Calculated properties

| crystal | space group | system | theory | result | experimental value |
|---|---|---|---|---|---|
| rock-salt PbSe | Fm$\bar{3}$m | - | PBEsol | Hill shear modulus 30.42 GPa; aggregate Young's modulus Y (VRH) 76.83 GPa; elastic stiffness c11 139.2 GPa; elastic stiffness c12 11.42 GPa; elastic stiffness c44 17.57 GPa; Hill-averaged Poisson ratio 0.263 | shear modulus 25.4 GPa, Young's modulus 65.2 GPa (300 K, from measured sound speeds, ultrasonic pulse-echo), C11 124 GPa (cubic), C12 19.8 GPa (rock salt, 195.8 K), C44 16.42 GPa (rock salt, 195.8 K), Poisson's ratio 0.29 (rock salt, ultrasonic sound velocity) |
| NaAgSe | P4/nmm | - | PET-MAD-S 1.6 (machine-learned potential) | Hill shear modulus 16.81 GPa; aggregate Young's modulus Y (VRH) 43.89 GPa; elastic stiffness c11 65.92 GPa; elastic stiffness c12 17.44 GPa; elastic stiffness c13 27.15 GPa; elastic stiffness c33 63.44 GPa | - |
| trigonal Ta$_{2}$NbMoCo$_{8}$ | P3m1 | - | PET-OMat-S (machine-learned potential) | Hill shear modulus 99.55 GPa; aggregate Young's modulus Y (VRH) 257.2 GPa; elastic stiffness c11 369.1 GPa; elastic stiffness c12 135.5 GPa; elastic stiffness c13 126.1 GPa; elastic stiffness c33 340.2 GPa | - |
| tetragonal Pb$_{3}$C$_{2}$Ge | I$\bar{4}$m2 | - | PET-MAD-S 1.6 (machine-learned potential) | Hill shear modulus 24.96 GPa; aggregate Young's modulus Y (VRH) 66.48 GPa; elastic stiffness c11 149.6 GPa; elastic stiffness c12 22.32 GPa; elastic stiffness c13 38.83 GPa; elastic stiffness c33 98.19 GPa | - |
| rhombohedral ScVC$_{2}$ | R$\bar{3}$m | - | PET-MAD-S 1.6 (machine-learned potential) | Hill shear modulus 169.8 GPa; aggregate Young's modulus Y (VRH) 407.1 GPa; elastic stiffness c11 431.1 GPa; elastic stiffness c12 114.5 GPa; elastic stiffness c13 113.8 GPa; elastic stiffness c33 481.9 GPa | - |
| monoclinic CdSn$_{2}$Se$_{2}$Te | C2/c | C2 ordered phase, 56% dissimilar pairs | PET-OMat-S (machine-learned potential) | Hill shear modulus 18.81 GPa; aggregate Young's modulus Y (VRH) 47.49 GPa; highest Γ-point phonon frequency of the simulation cell 149.5 cm-1; energy relative to the Imm2 ordering -7.132 meV/atom; Hill-averaged Poisson ratio 0.263; v$_{L}$ (polycrystal) 3.081 km s⁻¹ | - |
| galena (PbS) | - | - | SevenNet-l3i5 (machine-learned potential) | Hill shear modulus 25.00 GPa; aggregate Young's modulus Y (VRH) 64.78 GPa; elastic stiffness c11 115.6 GPa; elastic stiffness c12 21.48 GPa; elastic stiffness c44 15.90 GPa; Hill-averaged Poisson ratio 0.296 | shear modulus 31.9 GPa (galena, 298 K, isotropic average), Young's modulus 70.2 GPa (300 K, ultrasonic pulse-echo), C11 127 GPa (galena, single crystal, 298 K), C12 29.8 GPa (cubic), C44 23 GPa (300 K), Poisson's ratio 0.267 (isotropic-solid value) |
| orthorhombic ZrTi$_{2}$N$_{3}$ | Cmcm | - | PET-OMat-S (machine-learned potential) | Hill shear modulus 134.7 GPa; aggregate Young's modulus Y (VRH) 342.6 GPa; highest Γ-point phonon frequency of the simulation cell 580.7 cm-1; energy relative to the I4/mmm ordering 3.345 meV/atom; Hill-averaged Poisson ratio 0.272; v$_{L}$ (polycrystal) 8.471 km s⁻¹ | - |
| HfMoN2 | P-3m1 | - | SevenNet-0 (machine-learned potential) | Hill shear modulus 72.44 GPa; aggregate Young's modulus Y (VRH) 200.7 GPa; elastic stiffness c11 364.3 GPa; elastic stiffness c12 231.2 GPa; elastic stiffness c13 250.5 GPa; elastic stiffness c33 448.7 GPa | - |
| trigonal Ga$_{3}$Al$_{3}$PSb$_{5}$ | P3m1 | - | PET-OMAD-S (machine-learned potential) | Hill shear modulus 27.19 GPa; aggregate Young's modulus Y (VRH) 69.52 GPa; elastic stiffness c11 92.52 GPa; elastic stiffness c12 33.69 GPa; elastic stiffness c13 29.11 GPa; elastic stiffness c33 102.3 GPa | - |
| tetragonal Li$_{2}$TiWO$_{6}$ | P4/m | - | PET-MAD-S 1.6 (machine-learned potential) | Hill shear modulus 97.48 GPa; aggregate Young's modulus Y (VRH) 240.9 GPa; elastic stiffness c11 244.9 GPa; elastic stiffness c12 102.7 GPa; elastic stiffness c13 61.28 GPa; elastic stiffness c33 453.3 GPa | - |
| CoAuPb4 | I422 | - | MACE-MPA-0 (machine-learned potential) | Hill shear modulus 13.92 GPa; aggregate Young's modulus Y (VRH) 38.79 GPa; elastic stiffness c11 81.89 GPa; elastic stiffness c12 50.71 GPa; elastic stiffness c13 47.83 GPa; elastic stiffness c33 87.52 GPa | - |
| BaSrHfTiO6 | P4/nmm | - | r²SCAN | Hill shear modulus 113.1 GPa; aggregate Young's modulus Y (VRH) 279.4 GPa; elastic stiffness c11 322.9 GPa; elastic stiffness c12 110.4 GPa; elastic stiffness c13 93.38 GPa | - |
| Sn3Si2C | I-4m2 | - | SevenNet-l3i5 (machine-learned potential) | Hill shear modulus 25.02 GPa; aggregate Young's modulus Y (VRH) 66.33 GPa; elastic stiffness c11 85.34 GPa; elastic stiffness c12 44.89 GPa; elastic stiffness c13 52.71 GPa; elastic stiffness c33 105.6 GPa | - |
| tetragonal Sc$_{2}$Al$_{2}$As$_{3}$N | I4/mmm | - | MACE-MPA-0 (machine-learned potential) | Hill shear modulus 49.43 GPa; aggregate Young's modulus Y (VRH) 125.2 GPa; elastic stiffness c11 183.6 GPa; elastic stiffness c12 64.07 GPa; elastic stiffness c13 44.62 GPa; elastic stiffness c33 140.8 GPa | - |
| cubic CsPbCl$_{3}$ | Pm$\bar{3}$m | with the lattice vectors of CsPbBr$_{3}$ | RPBE | Hill shear modulus 6.27 GPa; aggregate Young's modulus Y (VRH) 15.33 GPa; elastic stiffness c11 19.27 GPa; elastic stiffness c12 4.17 GPa; elastic stiffness c44 5.54 GPa | unstrained CsPbCl3 (cubic perovskite, Pm-3m): shear modulus 5.67 GPa (323 K, Hill average of single-crystal constants, pulse ultrasonic elastic constants) |